{"compound": "Bi3SbS3Te3", "system": "neutral S vacancy (next to 5 Bi and 1 Sb) in a sheet, 20-atom cell, from the pure elements", "method": "PBEsol", "remark": "doubtful: it includes the strain energy of another functional's geometry", "E_form [eV]": 1.80}
{"compound": "Hf2P3I3", "space_group": "Pm, No. 6", "system": "2D form, 3-layer", "method": "r²SCAN", "remark": "doubtful: differences from other cells or methods may come from unequal k-meshes, smearings or other settings", "DOS within ~0.2 eV of EF [states/eV per atom]": 0.194}
{"compound": "GeS2", "system": "2D form", "method": "LDA", "conduction band minimum below the vacuum level [eV]": 3.84}
{"compound": "YNbO4", "space_group": "P2/c", "system": "(001) surface, 10.5 Å film", "method": "PBEsol", "conduction band minimum below the vacuum level [eV]": 3.73}
{"compound": "Na2AgSb", "space_group": "Cmcm, No. 63", "method": "PBE", "polycrystalline shear modulus in the Voigt-Reuss-Hill approximation [GPa]": 14.28, "Hill-averaged Young's modulus [GPa]": 35.87, "ν (Hill average)": 0.256, "isotropic aggregate VP [km/s]": 3.197, "transverse sound velocity vt of the polycrystalline aggregate [km/s]": 1.831, "θD from the mean sound velocity [K]": 202.2}
{"compound": "Mg5ZnO6", "space_group": "Cm, No. 8", "system": "V_O× (site 5 of 6), relative to the pure elements, supercell of 36 atoms", "method": "SevenNet-0 (machine-learned potential)", "E_form [eV]": 5.97}
{"compound": "LiZrNbCu", "space_group": "Pmm2, No. 25", "system": "Zr_Li× (next to 2 Cu, 2 Li, 6 Nb and 1 Zr), relative to the pure elements, supercell of 32 atoms", "method": "SevenNet-0 (machine-learned potential)", "E_form [eV]": -0.22}
{"compound": "GdCuAl3", "space_group": "I4mm, No. 107", "method": "PBEsol", "cell volume per atom [Å^3/atom]": 18.0}
{"compound": "Ta3Nb3C2N4", "space_group": "Cm, No. 8", "system": "V_N× (site 3 of 4), relative to the pure elements, supercell of 36 atoms", "method": "PBEsol", "E_form [eV]": 2.83}
{"compound": "Hf4NbC5", "space_group": "I4/mmm, No. 139", "method": "PET-OMat-S (machine-learned potential)", "bulk modulus B0 [GPa]": 242}
{"compound": "In5P3As2", "space_group": "I-4m2, No. 119", "system": "(100) surface, d_slab = 8.4 Å", "method": "HSE06", "E_vac − E_VBM [eV]": 5.47}
{"compound": "PaBr4", "space_group": "I41/amd", "system": "neutral Pa vacancy, 30-atom cell", "method": "PBEsol", "net spin magnetization integrated over the cell [μB]": 1, "maximum atom-resolved spin moment [μB]": 0.537}
{"compound": "Ca3SnTa4O14", "space_group": "R-3m, No. 166", "method": "SevenNet-0 (machine-learned potential)", "polycrystalline shear modulus in the Voigt-Reuss-Hill approximation [GPa]": 85.62, "Hill-averaged Young's modulus [GPa]": 215.8, "highest zone-center phonon frequency of the computed cell [cm⁻¹]": 836.2, "ν (Hill average)": 0.260, "isotropic aggregate VP [km/s]": 6.310, "transverse sound velocity vt of the polycrystalline aggregate [km/s]": 3.591}
{"compound": "Hf3ZrCN3", "space_group": "R3m", "system": "(11-20) surface, 8.1 Å film", "method": "PBE", "nearest-neighbor distance averaged over all atoms [angstrom]": 2.186, "slab thickness between the outermost nuclei [angstrom]": 6.500, "minimum interatomic distance [angstrom]": 2.111}
{"compound": "NiCuAl3", "space_group": "P3m1", "method": "SevenNet-l3i5 (machine-learned potential)", "bulk modulus B0 [GPa]": 126}
{"compound": "HfSn3S7Se", "space_group": "Pm, No. 6", "system": "Al_Sn (site 3 of 3), substituted fraction x = 1/6", "method": "PBE", "remark": "doubtful: it includes the strain energy of another functional's geometry", "energy of substitution [eV]": -0.98}
{"compound": "RuNiAl2", "system": "(110)-oriented slab, ca. 10 Å thick, outermost aluminum exchanged for copper", "method": "PBE", "theoretical bandgap [eV]": 0.00}
{"compound": "ε-GaSe", "method": "HSE06@PBE", "theoretical smallest direct gap [eV]": 1.522, "measured": "smallest direct gap 2.03 eV (ε, single crystal, optical absorption)"}
{"compound": "MnBi", "space_group": "P6_3/mmc, No. 194", "system": "(10-10) surface, d_slab = 7.5 Å", "method": "PBEsol", "DOS within ~0.2 eV of EF [states/eV per atom]": 0.498, "spin polarization ratio near the Fermi energy [%]": -20.61, "maximum atom-resolved spin moment [μB]": 3.584}
{"compound": "NiAl", "system": "(11-20) film, about 8 Å thick ({110} on the underlying cubic axes), with Sn for the outermost Al", "method": "PBE", "nearest-neighbor distance averaged over all atoms [angstrom]": 2.461, "thickness between the outermost atoms [angstrom]": 7.757, "nearest-neighbour distance from a substitution site to the rest of the slab [angstrom]": 2.600}
{"compound": "InGaSbAs", "space_group": "R3m, No. 160", "system": "(11-20) surface, d_slab = 6.5 Å", "method": "LDA", "conduction band minimum below the vacuum level [eV]": 4.81}
{"compound": "Pt2GeSi", "space_group": "Pmn2_1, No. 31", "system": "(100) surface, d_slab = 7.3 Å", "method": "optB88-vdW", "workfunction [eV]": 5.00}
{"compound": "In2GeSiO7", "space_group": "Cm", "method": "PBEsol", "unit-cell edge length b [angstrom]": 8.771, "unit-cell edge length c [angstrom]": 4.848, "mass density [g/cm³]": 5.352, "nearest-neighbor distance averaged over all atoms [angstrom]": 1.764, "β (conventional cell) [degrees]": 102.0, "mean nearest-neighbour (NN) distance of indium for a coordination number of 6 [angstrom]": 2.176}
{"compound": "Si2CGe", "space_group": "Pmn2_1, No. 31", "system": "(100) surface, d_slab = 10.1 Å", "method": "PBEsol", "nearest-neighbor distance averaged over all atoms [angstrom]": 1.996, "slab thickness between the outermost nuclei [angstrom]": 9.678, "minimum interatomic distance [angstrom]": 1.804}
{"compound": "Nb2AsP", "space_group": "Pmm2, No. 25", "method": "PET-OMAD-S (machine-learned potential)", "cell volume per atom [Å^3/atom]": 16.4}
{"compound": "SnSi3Ge4", "space_group": "P3m1, No. 156", "system": "V_Si× (site 1 of 6), supercell size: 48 atoms", "method": "PBE", "remark": "doubtful", "net spin magnetization integrated over the cell [μB]": 0.306, "maximum atom-resolved spin moment [μB]": 0.032}
{"compound": "ZrHf3O8", "space_group": "Cmmm, No. 65", "system": "(010) surface, d_slab = 10.4 Å", "method": "MACE-MPA-0 (machine-learned potential)", "γ_surf [J/m2]": 0.96}
{"compound": "La2Pd2Cd", "space_group": "P4/mbm, No. 127", "system": "(101) surface, d_slab = 3.5 Å", "method": "PBEsol", "nearest-neighbor distance averaged over all atoms [angstrom]": 2.738, "slab thickness between the outermost nuclei [angstrom]": 3.054, "minimum interatomic distance [angstrom]": 2.624}
{"compound": "NbWS4", "space_group": "Pmma", "system": "sheet, 2 layers", "method": "r²SCAN+D3(BJ)", "workfunction [eV]": 6.08}
{"compound": "LaSO", "space_group": "Cmce, No. 64", "method": "HSE06@PBE", "theoretical bandgap [eV]": 2.47, "measured": "band gap 2.56 eV (powder, diffuse reflectance)"}
{"compound": "HfZr2N3", "space_group": "P-3m1, No. 164", "system": "(10-10) surface, d_slab = 11.1 Å", "method": "MACE-MPA-0 (machine-learned potential)", "γ_surf [J/m2]": 2.31}
{"compound": "BiSbTe3", "space_group": "R3m, No. 160", "system": "2D form, 2-layer", "method": "SevenNet-l3i5+D3(BJ) (machine-learned potential)", "cleavage energy Ecl [J/m2]": 0.45}